Compound	Space group	Case	experimental value	Method	Remark	Result
A15 IrV3	-	-	volume = 13.70 Å³/atom (diffraction)	rMS-RPBEl	-	volume 13.4 Å^3/atom
tetragonal Hg4BeSe5	I-4, #82	-	-	PET-OMAD-S (machine-learned potential)	-	minimum optical phonon frequency ω_min at the Γ point (imaginary modes negative) 25.69 cm⁻¹
rhombohedral Ga5N2As3	R3m, #160	-	-	vdW-DF-cx	doubtful: it includes the strain energy of another functional's geometry	heat of formation -0.12 eV per atom
tetragonal SnNi8	I4/mmm, #139	ε_biax = +3% in the (001) plane, all other strains zero	-	HSE06	doubtful: it relaxed to a cell whose proportions differ from the given one's by over 8%	magnetic moment 0.61 μB/atom
Ni5PtB6	Cm	-	-	r2SCAN	-	DOS within ~0.4 eV of E_F 0.273 states/eV per atom
orthorhombic Ga3InPSb3	Pmm2, #25	-	-	PET-OMat-S (machine-learned potential)	-	volume 29.1 Å^3/atom
Ba2AlGa3O8	P1	-	-	r2SCAN	-	K_0 80 GPa
tetragonal AgMgCo2Hf8	I4/mmm, #139	-	-	PBEsol+DMFT	-	max. long-lived d moment (PM state) 0.480 μ_B; highest instantaneous on-site magnetic moment of the d electrons 1.489 μ_B; mass enhancement factor 1.399
tetragonal AlWTi2	P4/mmm, #123	-	-	LDA	-	minimum optical phonon frequency ω_min at the Γ point (imaginary modes negative) 191.1 cm⁻¹
Ba2LuSbO6	Fm-3m	-	-	r2SCAN	without LO-TO splitting	top zone-centre optical mode 757 cm⁻¹
cubic V4MoSc	F-43m, #216	-	-	MS2	doubtful: it includes the strain energy of another functional's geometry	heat of formation 0.15 eV per atom
cubic nickel disilicide (NiSi2)	Fm-3m, #225	-	volume = 13.17 Å³/atom (diffraction)	mBEEF	-	volume 12.8 Å^3/atom
cubic Ti3HfCN3	Pm-3m, #221	in the HfZr3CN3 lattice	-	r2SCAN	-	computed bandgap energy 0.00 eV
Ag2CoBr4	I-42m	-	-	PBEsol	-	heat of formation -0.37 eV per atom
monoclinic InHg2CuSe4	Cm, #8	-	-	vdW-DF3-opt1	-	volume 26.6 Å^3/atom
trigonal Hf2CN4	P-3m1, #164	-	-	PBEsol	-	directionally averaged hole effective mass (harmonic mean) 1.280 mₑ; Voigt–Reuss–Hill shear modulus 32.61 GPa; modulus of elasticity (Hill average) 92.16 GPa; second-order elastic constant C11 232.8 GPa; second-order elastic constant C12 163.7 GPa